## romarchite (SnO)
PBEsol+D3(BJ) results
N(E) within ~0.2 eV of EF: 0.039 states/eV per atom

## CdZnSe2 (P3m1)
HSE06@PBE results
calculated largest energy gap near the Fermi level: 1.876 eV
calculated highest occupied to lowest unoccupied eigenvalue gap: 1.876 eV
experiment: CdZnSe2 (alloy, F-43m): band gap 2.1 eV (experimental value quoted from Adachi's 2009 compilation)

## tetragonal LaCuOSe (P4/nmm), (100) surface, 8.0 Å film
LAK results
E_vac − E_VBM: 3.7 eV

## monoclinic SnSiO4 (C2), (100) surface, 5.0 Å film
DFT (PBE) results
surface energy: 1.2 J m-2

## MgBi2O6 (P42/mnm), (100) surface, 9.7 Å film
r²SCAN0 results
calculated smallest valence-to-conduction band gap at the same k-point: 2.781 eV
experiment: bulk MgBi2O6 (P42/mnm): optical gap 1.8 eV (diffuse reflectance)

## monoclinic ZrTiPt2Si4 (Pm)
PET-OMat-S (machine-learned potential) results
ΔHf: -0.6 eV/atom

## cubic In4As3P (P-43m)
MACE-MPA-0 (machine-learned potential) results
Γ-point frequency of the computational cell's topmost phonon branch: 288.8 1/cm
energy of mixing ΔE_mix (reference states: InAs and InP, both in space group F-43m): -0.410 meV/atom

## cubic CsTlF3 (Fm-3m)
HSE06@PBE results
calculated energy gap: 2.9 eV